Calculated properties

compound, space group, case, method, remark, result, experiment
SrRhF6, R-3, in the unit cell of CaRhF6, SevenNet-l3i5 (machine-learned potential), without LO-TO splitting, highest Γ-point phonon frequency 568 1/cm, -
In2CuGa3O6, C2/m, -, PBEsol, -, mean density of states in a window of roughly ±0.4 eV centred on EF 0.213 states/eV per atom, -
Ni2C, I4/mcm, at 8 GPa, HSE06, -, atomic volume 8 A^3/atom, -
SrYAg2, P4/mmm, -, MS-B86bl, -, calculated energy gap 0.0 eV, -
MgHgZnSe3, P3m1, "-3% equibiaxial strain in (11-20), other strain components zero", HSE06, -, calculated energy gap 1.3 eV, -
ordered Cd0.5Hg0.5BeTe2, P3m1, -, PBEsol, -, atomic volume 28 A^3/atom, -
Cu3N, Pm-3m, +1.6% biaxial strain in the (110) plane, HISS, -, calculated energy gap 1.2 eV, "unstrained Cu3N (anti-ReO3, Pm-3m): optical gap = 1.92 eV (UV-vis absorption)"
KCl2, I4/mmm, -, HSE06, without LO-TO splitting, highest Γ-point phonon frequency 479 1/cm, -
ScIn2AlN4, P2/m, -, LDA, doubtful: it includes the strain energy of another functional's geometry, E_form -1.1 eV per atom, -
Y3Si2N3O4, I-4m2, -, MACE-MPA-0 (machine-learned potential), -, lowest q = 0 optical phonon frequency ν_opt (minus sign if imaginary) 104.1 1/cm, -
Li2LaBiS4, P2/m, -, DD-r²SCANH, -, calculated energy gap 2.8 eV, -
AuGaTe2, P1, -, PBEsol, -, Hill shear modulus 13.25 GPa; VRH Young's modulus 33.48 GPa; ν_VRH 0.263; isotropic aggregate VP 2.303 km s⁻¹; aggregate shear-wave velocity VS 1.306 km s⁻¹; Debye temperature from elastic wave velocities 142.6 K, -
In2BiS, R-3m, -, PBEsol, without LO-TO splitting, highest Γ-point phonon frequency 129 1/cm, -
LaAuCo2, R3m, -, revTPSS, -, mean density of states in a window of roughly ±0.2 eV centred on EF 0.528 states/eV per atom; average Fermi velocity 3.025 10⁵ m/s; degree of spin polarisation around EF -18.73 %; largest local magnetic moment (spin contribution) 1.576 Bohr magnetons, -
K2AgIrCl6, P-3m1, uniaxial strain ε = -0.5% along [1-100], HSE06, -, calculated energy gap 3.5 eV, -
Ta2V3Ni, R-3m, -, vdW-DF-cx, -, atomic volume 14 A^3/atom, -
PbGe2F6, C2/m, -, HSE06, -, calculated energy gap 4.3 eV, -
SrPtZnAl2, I4mm, -, SevenNet-l3i5 (machine-learned potential), without LO-TO splitting, highest Γ-point phonon frequency 286 1/cm, -
L12 TiPd3, Pm-3m, +1.5% biaxial strain in the (111) plane, PBEsol, -, atomic volume 15 A^3/atom, unstrained TiPd3 (Pm-3m): volume = 13.94 Å³/atom (diffraction)
Y2AuZnSi2, P-6m2, -, r2SCAN, -, calculated energy gap 0.0 eV, -
BaAg2HfSe2S2, C2, -, rev-vdW-DF2, -, energy relative to the composition-weighted average of BaAg2HfSe4 and BaAg2HfS4 in their I222 forms 3.438 meV per atom, -
Zr3MnO, Pm-3m, -, HSE06, -, B0 137 GPa, -
Heusler FeCo2Ge, -, -, r2SCAN, -, lowest q = 0 optical phonon frequency ν_opt (minus sign if imaginary) 215.4 1/cm, -
Ta2Fe3Mn, R-3m, -, AM05, -, mean density of states in a window of roughly ±0.2 eV centred on EF 1.392 states/eV per atom; degree of spin polarisation around EF -10.77 %; largest local magnetic moment (spin contribution) 1.516 Bohr magnetons, -